First-principles data

Crystal  Symmetry  Case  lab value  Theory  Remark  Result
ScZrSnC(10-10)  #186  thickness t = 11.6 Å  -  r2SCAN+SOC  doubtful  density of states within about 0.2 eV of the Fermi level 0.414 states/eV per atom
Hf2FePdSb2  I-42d  -  -  PBEsol  -  calculated band gap 0.84 eV
YSc5S6(010)  #12  thickness t = 16.5 Å  -  PET-MAD-S 1.6 (machine-learned potential)  -  surface energy 1.19 J/m2
ordered WVS3.5Se0.5  #156  As_S center (site 6 of 7), site fraction 1/21  -  rVV10  -  lattice constant a 3.233 Å; lattice constant c 24.73 Å; mean distance from the doped site to its 3 nearest neighbours 2.496 Å; change in volume per atom 0.266 %
UVC2(100)  #62  thickness t = 8.3 Å  -  r²SCAN  doubtful: the cell isn't fully relaxed  net magnetic moment 0.46 μB/atom
ordered Cs2.5K0.5H2F  #12  -  -  r²SCAN  -  bulk modulus 13 GPa
Tl2CdGeS4(100)  #121  thickness t = 3.8 Å  -  r²SCAN  -  surface energy 0.27 J/m2
Hf3ZnGa3  C2/m  (100) surface, 9.5 Å film  -  HISS  -  density of states within about 0.2 eV of the Fermi level 0.429 states/eV per atom
U2Pd2Sn(100)  #127  thickness t = 3.7 Å  bulk U2Pd2Sn (P4/mbm): band gap = 0 eV (a metal, no gap)  PBEsol  -  calculated band gap 0.00 eV
CuZnBi(110)  #216  thickness t = 6.6 Å  -  r2SCAN+SOC  doubtful: it includes the strain energy of another functional's geometry  surface energy 0.51 J/m2
Sc4CSe3  #65  V_Sc^{0} center (13-fold site), supercell size: 32 atoms, reference: pure elements  -  HSE06  doubtful: it includes the strain energy of another functional's geometry  formation energy 2.98 eV
FeCo2Ni2  #166  -  -  PBEsol  -  volume 10.5 Å³/atom
Na2AgAsS4  #82  -  -  PBEsol  -  volume 22.7 Å³/atom
AgNO3  P21212  (001) surface, 15.3 Å film  -  HSEsol  -  calculated smallest direct gap 3.958 eV
Cs2TiClBr5  #107  -  -  HISS+SOC  -  calculated band gap 3.24 eV
NaN3  R-3m  (10-10) surface, 7.4 Å film  -  HSE06  -  ionization energy 4.78 eV
NbAs2(100)  #12  thickness t = 4.1 Å  bulk NbAs2 (C2/m): band gap = 0 eV (a metal, no gap)  SCAN  -  calculated band gap 0.00 eV
RbSrCl3  #62  -  -  r²SCAN  -  lattice constant a 8.006 Å; lattice constant b 10.97 Å; lattice constant c 7.639 Å; density 2.767 g/cm³; mean distance to the nearest neighbour 2.961 Å; shortest distance between two atoms 2.874 Å
TiSiC2  #115  P_C center, 12.5% P substitution  -  SOGGA  -  calculated widest gap near the Fermi level 0.260 eV; calculated gap between filled and empty levels 0.000 eV
AlPSe3  #146  two-dimensional (2D) nanosheet, 4 layers thick  -  r2SCAN+D3(BJ)  doubtful  electron affinity 3.78 eV
La2Au(001)  #62  thickness t = 4.7 Å  -  PBEsol  -  surface energy 0.83 J/m2
Pt2Ag3(001)  #139  thickness t = 10.3 Å  -  EAM (force field)  -  surface energy 0.80 J/m2
Co3PtPd2  C2/m  (100) surface, 21.9 Å film  -  HSE12s  -  net magnetic moment 1.31 μB/atom
Cu2GeTe3  #9  Bi_Ge center, site fraction 1/6  -  HSE06  -  substitution energy 0.72 eV
ordered Y2CoNi3Si0.5Ge3.5  #121  -  -  r²SCAN  -  formation energy -0.72 eV/atom
Ru3AuAl4  Pmmm  Si substituting for Al (next to 6 Al and 8 Ru), 1 in 16  -  r²SCAN  -  density of states within about 0.4 eV of the Fermi level 0.189 states/eV per atom
Cr2Co3Ir3  Fmmm  -  -  rMGGAC  doubtful: the run may have ended in a false, metastable or unconverged electronic or spin state  density of states within about 0.4 eV of the Fermi level 1.086 states/eV per atom; spin polarisation near the Fermi level 32.63 %; largest spin moment on one atom 2.699 μB
HfPd4Al3  R-3m  Nb substituting for Hf, 1 in 4  -  BEEF-vdW  -  density of states within about 0.4 eV of the Fermi level 0.512 states/eV per atom
Co4PdAl5  P4/mmm  (101) surface, 11.0 Å film  -  PBEsol  -  surface energy 2.79 J/m2
Y5PtTe4  I4/mmm  -  -  r2SCAN+D3(BJ)  -  formation energy -1.51 eV/atom
Cd5ZnS2Se4  #157  V_Se^{0} center (site 1 of 2), cell size N_atoms = 36  -  r²SCAN  -  mean outward shift of the defect site's first shell of neighbours -0.281 Å; largest shift of a host atom 0.657 Å
Sc4C2SbTe(11-20)  #187  thickness t = 6.9 Å  -  HSE06  doubtful: it includes the strain energy of another functional's geometry  surface energy 1.08 J/m2